Crystal, Space group, System, Functional, Calculated minimum direct band gap [eV], expt.
AlCsSe2, "Ama2, No. 40", -, HSE06, 3.675, -
KO3Br, "R3m, No. 160", "(11-20) face, 8.9 Å film", HSE06@PBE, 5.731, -
AlGaIn2Se6, "C2/c, No. 15", "(001) face, 5.3 Å film", HSE06, 2.454, -
Cd2GeSe4, "I-42m, No. 121", "(101) face, 21.0 Å film", r2SCAN+rVV10, 1.907, -
GaLiK2As2, "Cmce, No. 64", -, HISS, 1.825, -
ScOCl, "Pmmn, No. 59", "two-dimensional crystal, 1 layer", HSE06+D3, 6.074, -
HfO2, "C2/m, No. 12", "(100) face, 5.2 Å film", WC, 4.128, "bulk HfO2 (monoclinic, P21/c): smallest direct gap 5.61 eV (powder, 300 K, diffuse reflectance)"
ZnCdSSe, "Pmn21, No. 31", "(100) face, 14.2 Å film", HSE06, 2.613, "Cd0.5Zn0.5S0.5Se0.5 (wurtzite, P63mc): band gap 2.43 eV (film, 300 K, optical transmission)"